{"compound": "Ge5Si3", "space_group": "P3m1", "method": "DFT-PBE", "formation energy per atom [eV/atom]": 0.03}
{"compound": "Cl2INa3", "space_group": "P-3m1", "method": "PET-OMAD-S+D3(BJ) (machine-learned potential)", "elastic constant C44 [GPa]": 19.83, "isotropic Poisson ratio (VRH)": 0.256, "longitudinal sound velocity v_l (polycrystalline) [km s⁻¹]": 3.886, "v_t (polycrystal) [km s⁻¹]": 2.225, "θ_D^el [K]": 255.3}
{"compound": "NaS2Yb", "space_group": "R-3m", "method": "PET-OMat-S (machine-learned potential)", "formation energy per atom [eV/atom]": -1.87}
{"compound": "Pb4SSe2Te(110)", "space_group": "P4mm", "system": "t_film = 15.4 Å", "method": "DFT-PBE", "E_vac − E_VBM [eV]": 4.34}
{"compound": "CGeSi2(11-20)", "space_group": "P3m1", "system": "t_film = 3.4 Å", "method": "PET-MAD-S 1.6 (machine-learned potential)", "γ_surf [J/m^2]": 0.45}
{"compound": "C2TaW(010)", "space_group": "C2/m", "system": "t_film = 7.8 Å", "method": "DFT-PBEsol", "WF [eV]": 4.52}
{"compound": "SrSiN2", "space_group": "P21/c", "system": "neutral Sr vacancy, 32-atom cell, from the pure elements", "method": "DFT (r2SCAN)", "remark": "doubtful: it includes the strain energy of another functional's geometry", "formation energy E_f [eV]": 6.11}
{"compound": "CrN4Ti3", "space_group": "P4/mmm", "system": "neutral Cr vacancy, 32-atom simulation cell", "method": "DFT (LDA)", "density of states N(E) averaged over approximately E_F ± 0.4 eV [states/eV per atom]": 0.432, "spin polarization near E_F [%]": 12.81, "total magnetization of the cell [Bohr magnetons]": 2.183, "maximum local spin moment [Bohr magnetons]": 1.679}
{"compound": "cubic barium titanate", "space_group": "Pm-3m", "method": "DFT (LDA)", "remark": "doubtful", "directionally averaged hole effective mass (harmonic mean) [m_0]": 1.080}
{"compound": "nickel orthotellurate", "space_group": "R3", "observed": "a = 5.109, c = 13.767 Å (292 K, X-ray diffraction)", "method": "DFT-PBEsol", "cell parameter a [angstrom]": 5.068, "unit-cell edge length c [angstrom]": 13.74}
{"compound": "alpha-LiAlO2", "space_group": "R-3m", "system": "(11-20) surface, 14.0 Å film", "method": "AM05", "remark": "doubtful", "EA [eV]": 2.83}
{"compound": "Al2AsP(11-20)", "space_group": "R-3m", "system": "t_film = 16.4 Å", "method": "RPBE", "density of states N(E) averaged over approximately E_F ± 0.2 eV [states/eV per atom]": 0.356}
{"compound": "Si5Sn3", "space_group": "P3m1", "system": "P substitutional on Si (site 5 of 5), 20% P doping", "method": "DFT-PBEsol", "density of states N(E) averaged over approximately E_F ± 0.4 eV [states/eV per atom]": 0.267}
{"compound": "SeTeZn2", "space_group": "P3m1", "method": "MACE-MPA-0 (machine-learned potential)", "atomic volume [Å^3/atom]": 26.7}
{"compound": "CNTi2", "space_group": "P-3m1", "method": "DFT-PBE", "cell parameter a [angstrom]": 2.990, "unit-cell edge length c [angstrom]": 5.140, "ρ_calc [g/cm3]": 5.080, "average nearest-neighbor distance ⟨d_NN⟩ [angstrom]": 2.147, "minimum atomic pair distance r_min [angstrom]": 2.141}
{"compound": "CTaW(11-20)", "space_group": "P3m1", "system": "t_film = 4.6 Å", "method": "DFT-PBEsol", "density of states N(E) averaged over approximately E_F ± 0.2 eV [states/eV per atom]": 0.832}